At the DFT (PBEsol) level, ordered Cd$_{0.25}$Mg$_{0.75}$Se$_{0.5}$Te$_{0.5}$ (Pm) shows a ρ$_{calc}$ of 4.136 g/cm3, a mean NN distance of 2.631 angstrom, an a-axis lattice constant of 7.601 angstrom, a b lattice parameter of 4.400 angstrom, a unit-cell parameter c of 7.616 angstrom and a conventional unit cell angle β of 109.4 degrees.

According to vdW-DF-cx, ordered Mg$_{0.5}$Zn$_{0.5}$O (P3m1) has a mean atomic volume of 9.6 Å^3/atom.

According to DFT (PBE), ordered Sn$_{0.2}$Si$_{0.8}$C (P3m1) has a lowest Γ-point phonon frequency excluding acoustic modes (imaginary reported as negative) of 101.4 1/cm and a mean electronic dielectric constant ε$_{∞}$ of 7.626.

According to HSE06 hybrid DFT, zinc-blende ZnS (F-43m) has a theoretical lowest direct band-gap energy E$_{dir}$ of 3.475 eV. Experimentally, it has a band gap of 3.6 eV (β, 0 K).

According to PBE+D3(BJ), NbWS3Se (P3m1) (+1% uniaxial strain along [11-20]) has a mean atomic volume of 18.7 Å^3/atom.

At the GW (G0W0@PBE) level, BaLaGaO$_{4}$ (I4mm) (+3% uniaxial strain along [001]) shows a theoretical lowest direct band-gap energy E$_{dir}$ of 4.572 eV.

According to DFT (PBEsol), Li$_{4}$GeO$_{4}$ (P$\bar{1}$) has a ΔE$_{f}$ of -2.05 eV/atom.

At the SevenNet-0 (machine-learned potential) level, RuCoNi$_{2}$Si$_{8}$ (R3m) (remark: without LO-TO splitting) shows a highest phonon wavenumber at q = 0 (without LO–TO splitting) of 376 1/cm.

At the PET-OMat-S (machine-learned potential) level, Cr$_{4}$N$_{3}$ (I4/mmm) shows a Voigt–Reuss–Hill shear modulus of 113.6 GPa, a Hill Young's modulus E$_{H}$ of 274.9 GPa, an elastic modulus C$_{11}$ of 423.8 GPa, an elastic modulus C$_{12}$ of 9.81 GPa, an elastic modulus C$_{13}$ of 33.14 GPa and an elastic modulus C$_{33}$ of 420.1 GPa.

According to r²SCAN+rVV10, ordered Mg$_{0.75}$Zn$_{0.25}$O (Cmmm) has a theoretical band gap E$_{g}$ of 4.23 eV.

At the DFT (PBE) level, TiSi2O6 (C2) (+1.5% biaxial strain in the (001) plane, other dimensions held) (remark: doubtful) shows an electron effective mass of 4.03 m0.

At the B3LYP level, SrTiO$_{3}$ (R3m) shows a theoretical lowest direct band-gap energy E$_{dir}$ of 4.295 eV. When SrTiO3 (cubic perovskite, Pm-3m) is measured, the smallest direct gap is 3.75 eV.

At the DFT (PBEsol) level, La$_{3}$FeAl$_{2}$O$_{9}$ (P4/mmm) (at 4 GPa) shows a D(E) averaged from about 0.4 eV below to about 0.4 eV above E$_{F}$ of 0.181 states/eV per atom and a spin polarization around the Fermi energy of -59.20 %.

According to HSE06@PBE, BaPI (Cc) has a theoretical band gap E$_{g}$ of 0.89 eV.

At the DFT-LDA level, InGaNAs (P3m1) (remark: doubtful) shows a Fermi velocity averaged over the Fermi surface of 4.667 10⁵ m/s.

According to PET-OMat-S (machine-learned potential), Cu$_{2}$CoSnSe$_{4}$ (I$\bar{4}$2m) (+1.2% biaxial strain in the (110) plane) has a mean atomic volume of 23.5 Å^3/atom. Experimentally, unstrained Cu2CoSnSe4 (I-42m) has a volume of 22.72 Å³/atom (diffraction).

According to PET-OMat-S (machine-learned potential), V$_{2}$NbMoO$_{8}$ (Cmmm) (-1% biaxial strain in the (100) plane) (remark: doubtful: it relaxed to a cell whose proportions differ from the given one's by over 8%) has an elastic strain energy of 0.776 meV/atom and a mean in-plane stress σ$_{∥}$ (positive = tensile) of -2.297 GPa.

At the DFT (PBEsol) level, In$_{3}$GaAl$_{2}$N$_{6}$ (P3m1) (P3m1 order with 25% unlike pairs) shows an a-axis lattice constant of 3.324 angstrom, a unit-cell parameter c of 16.39 angstrom, a ρ$_{calc}$ of 5.846 g/cm3 and a mean NN distance of 1.977 angstrom.

At the DFT (PBE) level, HfGe2VO8 (C222) shows a ΔE$_{f}$ of -2.19 eV/atom.

At the B3PW91 level, Al3SbAs2 (P3m1) (-4.5% biaxial strain in the (0001) plane) shows a theoretical band gap E$_{g}$ of 1.23 eV.

According to HSE06@PBE, ordered MoSe$_{0.5}$Te$_{1.5}$ (P$\bar{6}$m2) (-1% biaxial strain in the (0001) plane) has a theoretical band gap E$_{g}$ of 0.77 eV.

According to r2SCAN meta-GGA, Sr$_{2}$CrN$_{3}$ (P$\bar{1}$) (at 6 GPa) has a mean atomic volume of 14.8 Å^3/atom. As measured, Sr2CrN3 (P-1) at ambient pressure has a volume of 15.60 Å³/atom (173 K, diffraction).

According to HSE06 hybrid DFT, GdYPt$_{2}$Sn$_{2}$ (R3m) (on the lattice of GdYPt2Bi2) has a largest on-site spin moment of 6.984 Bohr magnetons.

At the DFT (PBE) level, MgSiTa$_{2}$O$_{8}$ (P2) shows a directionally averaged hole effective mass (harmonic mean) of 1.868 m0.